Calculated properties

Q: What does PET-OMat-S+D3(BJ) (machine-learned potential) give for kesterite Cu2ZnSnS4 (uniaxial strain ∥ [001]: -1.5%)?
A: The volume is 19.5 Å³ per atom.
When unstrained Cu2ZnSnS4 (I-4) is measured, the volume is 20.02 Å³/atom (293 K, diffraction).

Q: What does vdW-DF-cx give for Ta3NbSe8 (space group R-3m)?
A: The volume is 21.9 Å³ per atom.

Q: What does HSE06+D3(BJ) give for AuF2 (space group Cmce)?
A: The volume is 16.1 Å³ per atom.

Q: What does r2SCAN give for SrPbTeO6 (space group P312)?
A: The volume is 15.3 Å³ per atom.

Task: estimate the PET-MAD-S 1.6 (machine-learned potential) result for PtAu (space group P4/nmm) (superlattice period 4 + 4).
Answer: volume 16.6 Å³ per atom

Q: What does WC give for Ga3AlSbP2N (space group Pmm2)?
A: The volume is 19.2 Å³ per atom.

Q: What does SevenNet-0 (machine-learned potential) give for Cr3Co6In2Ga (space group Immm)?
A: The volume is 12.8 Å³ per atom.

Q: What does PBEsol give for WZn2Ga (space group P4/mmm)?
A: The volume is 14.1 Å³ per atom.

Q: What does PBEsol give for LiInSe2 (space group I41/amd)?
A: The volume is 21.5 Å³ per atom.

Q: What does HSE06 give for Ga3Al3P2Sb4 (space group P3m1) (uniaxial strain ∥ [11-20]: +0.75%)?
A: The volume is 26.2 Å³ per atom.

Q: What does LC-ωPBE give for CsAlTe2 (space group C2/c)?
A: The volume is 41.4 Å³ per atom.

Q: What does BLYP give for zinc blende BP ((110) plane strained biaxially by -2%)?
A: The volume is 11.8 Å³ per atom.
In experiments on unstrained BP (F-43m), the volume is 11.68 Å³/atom (diffraction).